{"compound": "zinc telluride (ZnTe)", "space_group": "No. 181", "method": "DFT-PBE", "remark": "without LO-TO splitting", "highest Γ-point phonon frequency [cm-1]": 184, "measured": "ZnTe (F-43m): highest zone-centre phonon = 176.8 cm⁻¹ (inelastic neutron scattering at room temperature)"}
{"compound": "Sr2TiNbO6", "space_group": "No. 123", "system": "under 9 GPa pressure", "method": "DFT-r2SCAN", "atomic volume [Å3/atom]": 12.0}
{"compound": "K2Co2Ta4O13", "space_group": "C2/m", "method": "PBE+U", "magnetization M [μB per atom]": 0.29}
{"compound": "ordered Hf0.5Ti0.5O2", "space_group": "No. 164", "method": "HSEsol", "theoretical electronic band gap [eV]": 3.81, "measured": "Hf0.5Ti0.5O2 (orthorhombic, Pbcn): optical gap = 3.42 eV (film, as deposited, indirect allowed transition, XPS Hf:Ti 0.48:0.52, optical absorption)"}
{"compound": "AlB7N8", "space_group": "Cmm2", "method": "HSE06@PBE", "theoretical electronic band gap [eV]": 4.96}
{"compound": "CuPt-ordered GaAs0.5Sb0.5", "space_group": "No. 160", "system": "-1.5% equibiaxial strain in (0001)", "method": "DFT (LDA)", "density of states within about 0.2 eV of the Fermi energy [states/eV per atom]": 0.021, "strain energy [meV/atom]": 5.084, "mean in-plane normal stress in the tension-positive convention [GPa]": -2.241}
{"compound": "ScFe6Ge6", "space_group": "No. 191", "method": "DFT-PBE", "enthalpy of formation [eV per atom]": -0.29}
{"compound": "FeCo3PdNi3", "space_group": "No. 115", "system": "+2.4% [001] uniaxial strain", "method": "EAM (force field)", "atomic volume [Å3/atom]": 11.7}
{"compound": "ordered Na0.5Li0.5S", "space_group": "No. 156", "system": "biaxially strained by +1.5% in the (0001) plane, cell otherwise fixed", "method": "GW (G₀W₀@PBE)", "theoretical electronic band gap [eV]": 2.82}
{"compound": "Cu2NbBiO6", "space_group": "No. 148", "method": "DFT-PBE", "atomic volume [Å3/atom]": 13.2}
{"compound": "ZnIn2Te4", "space_group": "I-4", "method": "DFT-PBEsol", "a [Å]": 6.093, "c [Å]": 12.28, "mass density [g/cm3]": 5.868, "mean nearest-neighbor separation [Å]": 2.696, "measured": "a = 6.122, c = 12.24 Å (defect chalcopyrite, 298 K), density = 5.83 g/cm³ (defect chalcopyrite)"}
{"compound": "Al4TeSeS2", "space_group": "No. 156", "system": "under 1.5 GPa pressure", "method": "r²SCAN+D3(BJ)", "relative change in volume ΔV/V_0 [%]": -4.468}
{"compound": "ordered Ta0.2Nb0.8N", "space_group": "No. 187", "system": "biaxially strained by +1.5% in the (0001) plane, cell otherwise fixed", "method": "PW91", "density of states within about 0.2 eV of the Fermi energy [states/eV per atom]": 0.111}
{"compound": "Zr2V", "space_group": "No. 187", "method": "PW91", "enthalpy of formation [eV per atom]": 0.25}
{"compound": "hexagonal diamond elemental tin", "space_group": "No. 194", "system": "P63/mmc starting geometry", "method": "WC", "theoretical electronic band gap [eV]": 0.00, "measured": "Sn (α (gray tin), Fd-3m): band gap = 0.0 eV (zero-gap)"}
{"compound": "InGa2N3", "space_group": "No. 156", "system": "+2% equibiaxial strain in (0001)", "method": "DFT-PBEsol", "(0001) out-of-plane strain [%]": -1.109}
{"compound": "TiNb2TaO8", "space_group": "No. 6", "method": "DFT-PBE", "enthalpy of formation [eV per atom]": -2.68}
{"compound": "cubic lead titanium oxide", "system": "initial space group: Pm-3m", "method": "DFT-PBE", "structural energy difference relative to the P4mm form [meV/atom]": 41.23}
{"compound": "SrScGeH", "space_group": "No. 187", "method": "DFT (LDA)", "bulk elastic modulus [GPa]": 59}
{"compound": "ordered W0.5Mo0.5O3", "space_group": "No. 38", "method": "rVV10", "atomic volume [Å3/atom]": 12.8}
{"compound": "ZrRuPBr", "space_group": "No. 25", "method": "PET-OMAD-S (machine-learned potential)", "enthalpy of formation [eV per atom]": -0.68}
{"compound": "ordered W0.5Mo0.5Te2", "space_group": "No. 51", "system": "+0.5% [001] uniaxial strain", "method": "DFT-r2SCAN", "theoretical smallest valence-to-conduction band gap at the same k-point [eV]": 0.935}
{"compound": "YSc2Ga2N5", "space_group": "No. 160", "method": "MACE-MPA-0 (machine-learned potential)", "shear modulus (VRH average) [GPa]": 81.23, "VRH-averaged elastic modulus E [GPa]": 211.8, "C11 [GPa]": 325.3, "C12 [GPa]": 129.7, "C13 [GPa]": 88.10, "C33 [GPa]": 353.0}
{"compound": "CsBi", "space_group": "No. 14", "system": "shear strain of +4.5% between the [001] and [010] directions", "method": "DFT-PBE", "remark": "doubtful: the cell may not be fully relaxed", "effective mass of electrons [m_0]": 0.53}